Simulation summary

According to DFT-PBEsol, monoclinic Ba2BiO6Ta has a calculated smallest direct gap of 2.437 eV. In the lab, Ba2BiO6Ta (R-3) shows a band gap of 3.2 eV (film, 40 nm, optical absorption).
At the BEEF-vdW level, tetragonal Pt8W [I4/mmm] (remark: without LO-TO splitting) shows a top optical phonon of 171 cm-1.
According to PET-OMat-S (machine-learned potential), tetragonal CoGa3Ti2 [P4/mmm] has a volume of 14.6 Å³/atom.
According to DFT-PBEsol, Ti2MoZn3 [P4/mmm] (remark: doubtful) has a phonon-limited resistivity at 300 K of 28.0 μΩ cm.
According to DFT-r2SCAN, orthorhombic BIr [Cmcm] (with the lattice vectors of NiB) has an electron-phonon coupling constant λ of 0.687 and an electrons' mean free path at 300 K of 5.958 nm.
At the PBEsol+SOC level, cubic Cu2SnZr [Fm-3m] shows a density of states within about 0.2 eV of the Fermi level of 0.426 states/eV per atom, a mean Fermi velocity of 4.747 10⁵ m/s, a shear modulus (Hill average) of 31.63 GPa, a Young's modulus (Hill average) of 87.80 GPa, an elastic constant C11 of 155.5 GPa and an elastic constant C12 of 118.1 GPa.
At the rMS-RPBEl level, orthorhombic AlNi2 [Cmc2_1] shows a calculated band gap of 0.00 eV.
At the PBEsol+D3(BJ)+U level, rhombohedral ordered BeZnSe1.5Te0.5 [R3m] shows a volume of 20.1 Å³/atom.
At the DFT-HSE06 level, omega-phase Nb (+3% uniaxial strain parallel to [1-100]) (remark: without LO-TO splitting) shows a top optical phonon of 197 cm-1.
According to SCAN, hexagonal Au3In3Pd2 [P-62m] (remark: doubtful: it includes the strain energy of another functional's geometry) has an energy of formation of -0.38 eV/atom.
According to SCAN+rVV10, Cs2RbGaF6 [R-3] (remark: doubtful) has an energy of formation of -3.11 eV/atom.
At the DFT-r2SCAN level, triclinic AlSe3TeTlZn [P1] ((001)-plane biaxial strain: -1.5%) (remark: without LO-TO splitting) shows a top optical phonon of 357 cm-1.
At the MACE-MPA-0 (machine-learned potential) level, LaCu2Ni3 [P6/mmm] (remark: without LO-TO splitting) shows a top optical phonon of 256 cm-1.
At the TASK level, tetragonal ordered Cs0.5Na0.5LiTe [P4mm] shows a hole mass (harmonic mean over directions) of 0.900 m_e.
At the rMGGAC level, triclinic GaInSe3TeZn [P1] shows a hole mass (harmonic mean over directions) of 0.447 m_e.
According to vdW-DF, monoclinic AgGaMgTe3 [Cm] (remark: doubtful: the gap is so narrow that the bands may be crossed or inverted) has a calculated smallest direct gap of 0.064 eV.
At the DFT-PBEsol level, orthorhombic H2IKS [Pmma] shows a calculated smallest direct gap of 3.914 eV.
According to PET-OMat-S (machine-learned potential), cubic CaGeMg [F-43m] has a volume of 26.2 Å³/atom.
At the DFT-PBEsol level, orthorhombic AlGaScZn2 [Imm2] shows a lowest optical phonon at the zone centre (negative if imaginary) of 97.01 cm⁻¹.
At the DFT-r2SCAN level, tetragonal ordered NaGa0.5Al0.5O2 [I-4] shows a lowest optical phonon at the zone centre (negative if imaginary) of 144.4 cm⁻¹.
According to B1WC, tetragonal Cd6S3Se2Te [P-4m2] has a calculated smallest direct gap of 1.298 eV.
According to sX-LDA, PbSnSe2 [P4/mmm] (+0.8% biaxial strain in the (001) plane) has an energy relative to the unstrained cell of 1.612 meV/atom and a mean in-plane stress, positive in tension of 1.212 GPa.
At the RPA@r2SCAN level, SnSi5P6 [Cm] shows an energy of mixing from SnP and SiP in the R3m structure of 24.33 meV/atom.
According to DFT-PBEsol, hexagonal GeRu [P6/mmm] (with the lattice vectors of FeGe) has a net moment of 0.00 μB/atom.
According to DFT-PBEsol, NbW4Mo [C2/m] has a bulk modulus of 291 GPa.
According to r2SCAN+D3(BJ), In2GaAlSbAs2P [Cm] has a hole mass (harmonic mean over directions) of 0.124 m_e and an energy of mixing from In2GaAlAs3P and In2GaAlSb3P in the Cm structure of 21.88 meV/atom.
According to DFT-HSE06, rhombohedral Al3As2In4P5 [R3m] has a volume of 24.1 Å³/atom.
According to DFT-PBEsol, orthorhombic SnTa3 [Cmcm] has a lowest optical phonon at the zone centre (negative if imaginary) of -102.8 cm⁻¹.
At the DFT-HSE06 level, In3Al3AsN4Sb [Cm] (remark: doubtful: it includes the strain energy of another functional's geometry) shows an energy of mixing from In3Al3As5Sb and In3Al3N5Sb in the Cm structure of 95.83 meV/atom.
According to DFT-r2SCAN, hexagonal KO2Sc [P6_3/mmc] has a density of 3.510 g/cm³, a mean distance to the nearest neighbour of 2.293 Å, a lattice constant a of 3.220 Å, a lattice constant c of 12.23 Å and a mean distance from the K site to its 6 nearest neighbours of 2.706 Å. Experimentally, KO2Sc (α-NaFeO2 type, R-3m) has a density of 3.46 g/cm³ (powder).
At the RS-DDH level, rhombohedral MoO6Zn3 [R3] (under biaxial strain of +2% in the (0001) plane, other dimensions fixed) shows a calculated smallest direct gap of 3.673 eV.
At the DFT (LDA) level, monoclinic MnNi2Pt2 [C2/m] (remark: not the ground state) shows a net moment of 0.94 μB/atom.